Computed values

Crystal, Symmetry, System, Functional, Remark, Result, experiment
Fe2P2O7, C2/m, -, PBEsol, -, maximum spin magnetic moment on a single atom 3.482 μ_B, -
MnCd2I5Cl, Cm, uniaxial strain ε = +3% along [100], rVV10, -, maximum spin magnetic moment on a single atom 4.394 μ_B; strain energy 2.971 meV/atom; stress along the uniaxial loading direction (positive for tension) 0.907 GPa, -
AlCuF6, R-3, -, HSE06, -, maximum spin magnetic moment on a single atom 1.368 μ_B, -
MoCs2F5, P4/mmm, +0.75% isotropic strain within the (001) plane, LDA, not the ground state, maximum spin magnetic moment on a single atom 2.521 μ_B, -
MnSrCs2I2Br4, I4/mmm, -, LDA (VWN), -, maximum spin magnetic moment on a single atom 4.428 μ_B, -
Gadox (Gd2O2S), -, -, HSE06, -, maximum spin magnetic moment on a single atom 6.876 μ_B, "ordered moment 6.78 μB (powder, for Gd, 1.8 K, magnetisation plateau above 12 T)"
Mo2CaO4, I41/amd, -, rSCAN, -, maximum spin magnetic moment on a single atom 2.182 μ_B, -
BiNi2PO7, Cm, in the unit cell of Ni2VPO7, r2SCAN, -, maximum spin magnetic moment on a single atom 1.676 μ_B, -
Bi2CeLi3, P-3m1, -0.75% isotropic strain within the (10-10) plane, LDA, -, maximum spin magnetic moment on a single atom 0.902 μ_B, -
CrCuO2, Cmcm, uniaxial strain ε = +3% along [100], LDA, -, maximum spin magnetic moment on a single atom 2.872 μ_B, "CrCuO2 (R-3m): ordered moment 2.8 μB (for Cr, give or take 0.2, the largest moment of an elliptical helix, at 5 K, by neutron diffraction, on a single crystal)"
WVTe4, R3m, -, LDA, -, maximum spin magnetic moment on a single atom 1.024 μ_B, -
FeTlB2O6, R-3, -, LDA+U, not the ground state, maximum spin magnetic moment on a single atom 4.295 μ_B, -
GeCu2O4, C2/c, "+2.4% [100] uniaxial strain, lateral dimensions fixed", LDA, -, maximum spin magnetic moment on a single atom 0.000 μ_B, "unstrained GeCu2O4 (I41/amd): ordered moment 0.89 μB (for Cu, 2 K, neutron powder diffraction)"
MnGe2SeTe2, P3m1, -, r2SCAN50, not the ground state, maximum spin magnetic moment on a single atom 4.718 μ_B, -
MnTe, F-43m, on the lattice of MgTe, PBEsol, -, maximum spin magnetic moment on a single atom 4.258 μ_B, "unstrained MnTe (NiAs type, P63/mmc): ordered moment 5 μB (for Mn)"
VLiI3, P63/mmc, -, PBEsol+SOC, not the ground state, maximum spin magnetic moment on a single atom 2.603 μ_B; largest absolute orbital contribution to an atom's magnetic moment 0.026 μ_B, -